Compound	Symmetry	System	observed	Functional	Result
rhombohedral CuAl	No. 166	-1% biaxial strain in the (0001) plane	unstrained CuAl (C2/m): volume 14.03 Å³/atom (diffraction)	PBEsol	volume 13.1 Å^3/atom
zinc-blende SnC	No. 216	-	-	PBEsol	arithmetic mean of the Voigt and Reuss shear moduli 88.44 GPa; isotropic Young's modulus in the Voigt–Reuss–Hill (VRH) scheme 218.1 GPa; C11 211.7 GPa; C12 98.53 GPa; C44 119.3 GPa
CdIn2Se4	Aem2	-	-	PBEsol	volume 28.2 Å^3/atom
monoclinic Mo2W2SSe7	No. 8	-	-	CHGNet 0.3.0+D3(BJ) (machine-learned potential)	volume 19.5 Å^3/atom
cubic Co4ZnMnO8	No. 216	-	-	r²SCAN	largest local magnetic moment (spin contribution) 4.330 μB
cubic HgPt3	No. 221	-0.8% biaxial strain in the (111) plane	-	LDA	min. optical phonon freq. at Γ (imag. as negative) 108.4 cm^-1
Zr3Ga2	P4/mbm	-	-	PBEsol	ΔHf -0.58 eV/atom
hexagonal Fe5Si3	No. 193	+2% biaxial strain in the (0001) plane, other dimensions held	unstrained Fe5Si3 (D8_8 (Mn5Si3 type), P63/mcm): saturation moment per atom 0.606 μB (0 K)	RPBE	magnetic moment 1.08 μ_B/atom
trigonal VTiS4	No. 164	-	-	LDA	magnetic moment 0.00 μ_B/atom
tetragonal AlLaO3	No. 140	-	La2Al2O6 (R-3c): formation enthalpy -3588 kJ/mol (298 K)	PBEsol	ΔHf -3.42 eV/atom
trigonal GeZn3O4	No. 156	-	-	PBE	effective mass of electrons 0.24 m₀
rhombohedral WCs2Br3I3	No. 160	-	-	PBEsol	volume 36.7 Å^3/atom